Computed values

(110) SnSSe surface [Imma], film thickness 5.3 Å by r²SCAN => ionization energy 5.94 eV
SnGeBr2I2 [P2/m], sheet, 3-layer by HSE06@PBE => ionization energy 6.35 eV
CdZnTe2 [P3m1], neutral tellurium monovacancy (site 3 of 6), supercell of 36 atoms by GGA-PBEsol => computed widest gap in the density of states around E_F 0.696 eV, computed electronic gap between occupied and empty levels 0.696 eV
PtSSe [P3m1], Bi substituting for Pt (next to 6 Se), 1 in 8 by vdW-DF-cx (remark: doubtful: it includes the strain energy of another functional's geometry) => ΔE_sub 1.30 eV
Mg3PAs [Cmme] by PBE+D3(BJ) => volume 21.9 Å3/atom
(11-20) HgZnS2 surface [P3m1], film thickness 6.0 Å by GGA-PBE => conduction band minimum below the vacuum level 4.23 eV
monoclinic ZrO2 [P21/c], (010) surface, 7.9 Å film by HSE06@PBE => conduction band minimum below the vacuum level 1.35 eV; vs experimental value: ZrO2 (phase not stated): electron affinity = 2.07 eV
(100) GeSc2SeTe3 surface [Imm2], film thickness 8.6 Å by HSE06 => conduction band minimum below the vacuum level 3.84 eV
Cd5S3SeTe [Cm], neutral Se-on-S antisite (site 2 of 3), 30-atom cell, from the pure elements by optB88-vdW (remark: doubtful: it includes the strain energy of another functional's geometry) => formation energy 0.43 eV
ThTiB4 [Cmmm] by TPSS => electronic density of states near the Fermi level (within about 0.4 eV) 0.323 states/eV per atom
Ga6Te3Se2S, sheet by SCAN => computed bandgap 1.47 eV
MoAlB MAB phase [Cmcm] by r²SCAN => volume 11.6 Å3/atom; vs experimental value: volume = 11.61 Å³/atom (diffraction)